Calculated properties

LiSbO3 (C2/m) by hybrid DFT (HSE06) => V/N 11.9 Å³ per atom [measured: LiSbO3 (Pnna): volume = 10.78 Å³/atom (diffraction)]
NbVP2S6 (C2) by DFT (r2SCAN) => V/N 20.6 Å³ per atom